Measurements on HfO2 (phase not stated) find a band gap of 5.8 eV (approximate). With RS-DDH, we obtain for hafnium dioxide (space group Pca2₁) a computed Eg of 6.35 eV.
With r²SCAN+SOC, we obtain for Co2Pd2Mn (space group I4mm) a computed Eg of 0.00 eV.
With r2SCAN, we obtain for In₆N₃PAs₂ (space group P3m1) (P3m1 order with 0% unlike pairs) a computed Eg of 0.00 eV.
Calculations on Zr₄RuCo (space group I422) with MS2 yield a computed Eg of 0.00 eV.
Calculations on rock-salt TaC (space group Fm-3m) (-1.2% biaxial strain in the (111) plane) with HSE12 yield a computed Eg of 0.00 eV.
Calculations on Bi₂SbTe₄ (space group Imma) with LDA yield a computed Eg of 0.00 eV.
Measurements on Nb3Au (Pm-3n) find a band gap of 0 eV (A15, a metal, no gap). Calculations on A15 Nb₃Au with optB88-vdW yield a computed Eg of 0.00 eV.
With r2SCAN, we obtain for CdMg₅S₆ (space group P3m1) a computed Eg of 2.88 eV.
In experiments on unstrained Al4SiC4 (hexagonal, P63mc), the band gap is 2.4 eV (single crystal, UV-Vis-NIR transmittance). Calculations on Al₄SiC₄ (space group P6₃mc) (-2% biaxial strain in the (0001) plane) with PBEsol yield a computed Eg of 0.95 eV.
Calculations on Nb₆FeBi₂ (space group P-62m) with HSE06 yield a computed Eg of 0.00 eV.
Calculations on CoIn₂ (space group Fddd) (-0.75% uniaxial strain along [001]) with HISS yield a computed Eg of 0.00 eV.
Calculations on Ni4AgAl5 (space group P4/mmm) with r2SCAN yield a computed Eg of 0.00 eV.
With B1WC, we obtain for BaSr₂CdTe₄ (space group P2/m) a computed Eg of 1.46 eV.
With HSE03, we obtain for Ba₄Zn₆TlSiSn₈ (space group I-42m) a computed Eg of 0.00 eV.
With PBEsol, we obtain for Zn₄TeSSe₂ (space group Pm) (Pm order with 62% unlike pairs) a computed Eg of 0.70 eV.
Calculations on TePCl (space group P3m1) (on the lattice of TeAsCl) with DD-PBE0 yield a computed Eg of 1.24 eV.
In experiments on unstrained Y2C (R-3m), the band gap is 0 eV (metallic, no gap). Calculations on diyttrium carbide electride (+1.5% biaxial strain in the (10-10) plane, other dimensions held) with WC yield a computed Eg of 0.00 eV.
With HSE06, we obtain for Bi2WO6 (space group C2/m) a computed Eg of 3.10 eV.
Calculations on Fe6BSi2 (space group P-62m) with HSE06 yield a computed Eg of 0.00 eV.
With MVS, we obtain for Zn₂SeO (space group P-4m2) a computed Eg of 1.36 eV.
Measurements on unstrained TaSe2 (phase not stated) find a band gap of 0 eV (a metal, no gap). With HSE06+D3(BJ), we obtain for 4Hc-TaSe2 (space group P63mc) (+6.75% shear strain between [11-20] and [0001]) a computed Eg of 0.00 eV.
With HSE06, we obtain for InAlPAs (space group P3m1) a computed Eg of 1.62 eV.
Calculations on SrTlO6I (space group P312) (-1% uniaxial strain along [1-100]) with HSE06 yield a computed Eg of 3.39 eV.
Calculations on LaY₃Hf₄O₁₄ (space group R-3m) (-1.5% biaxial strain in the (0001) plane) with HSE06 yield a computed Eg of 5.18 eV.
Experimentally, WS2 (P-6m2) has an optical gap of 2.02 eV (film, 1 layer, photoluminescence band centre). With HSE06+D3, we obtain for tungsten disulphide (space group P-6m2) (+1.5% biaxial strain in the (0001) plane, other dimensions held) a computed Eg of 1.53 eV.
With HSE06, we obtain for Hf₂NbSb (space group P4/mmm) a computed Eg of 0.00 eV.
With r²SCAN+D3(BJ), we obtain for TaW₂S₄Se₂ (space group P3m1) (+2.25% biaxial strain in the (0001) plane, other dimensions held) a computed Eg of 0.00 eV.
Calculations on RhNi2Cu2Al5 (space group P4mm) (-1% biaxial strain in the (001) plane) with HSE06 yield a computed Eg of 0.00 eV.
With WC, we obtain for CuGe2Sb3 (space group Cc) (at 1 GPa) a computed Eg of 0.00 eV.
With GW (G₀W₀@r²SCAN), we obtain for Cd5SnSTeSe4 (space group Cm) (on the lattice of Pb5SnSTeSe4) a computed Eg of 1.45 eV.
Calculations on NbWMoS₆ (space group P3m1) with GFN1-xTB (tight binding) (remark: doubtful: it relaxed to a cell whose proportions differ from the given one's by over 8%) yield a computed Eg of 0.00 eV.
Calculations on Zr₃Pd₂Cu (space group Cmmm) (on the lattice of Zr3Co2Cu) with optB88-vdW yield a computed Eg of 0.00 eV.